Calculated properties

Calculations on VSe2 (P-3m1) with optB86b-vdW (remark: not the ground state) yield a N(E) within ~0.4 eV of EF of 0.663 states/eV per atom, a spin polarisation near the Fermi level of 1.37 % and a largest atomic spin magnetic moment of 0.306 μB. With revPBE, we obtain for TiNbCuRuAl4 (No. 115) (m/n superlattice, m = 2, n = 2) a N(E) within ~0.4 eV of EF of 0.664 states/eV per atom. With DFT (PBE), we obtain for CoIr (No. 187) (m/n superlattice, m = 1, n = 1) (remark: not the ground state) a N(E) within ~0.4 eV of EF of 1.286 states/eV per atom, a spin polarisation near the Fermi level of 5.98 % and a largest atomic spin magnetic moment of 1.560 μB. Calculations on Hf4CN (No. 119) with DFT (PBEsol) yield a N(E) within ~0.4 eV of EF of 0.446 states/eV per atom. Calculations on Li4BaNaSi2 (No. 25) (m/n superlattice, m = 1, n = 1) with PBE+D3 (remark: doubtful) yield a N(E) within ~0.4 eV of EF of 0.425 states/eV per atom. Calculations on Sb (P6/mmm) with DFT (r2SCAN) yield a N(E) within ~0.4 eV of EF of 0.537 states/eV per atom. With DFT (LDA), we obtain for Ta2N (No. 166) a N(E) within ~0.4 eV of EF of 0.576 states/eV per atom. With DFT (r2SCAN), we obtain for MnP (Pnma) a N(E) within ~0.4 eV of EF of 0.431 states/eV per atom, a spin polarisation near the Fermi level of -47.15 % and a largest atomic spin magnetic moment of 1.667 μB. Experimentally, it has an ordered moment of 1.3 μB (for Mn).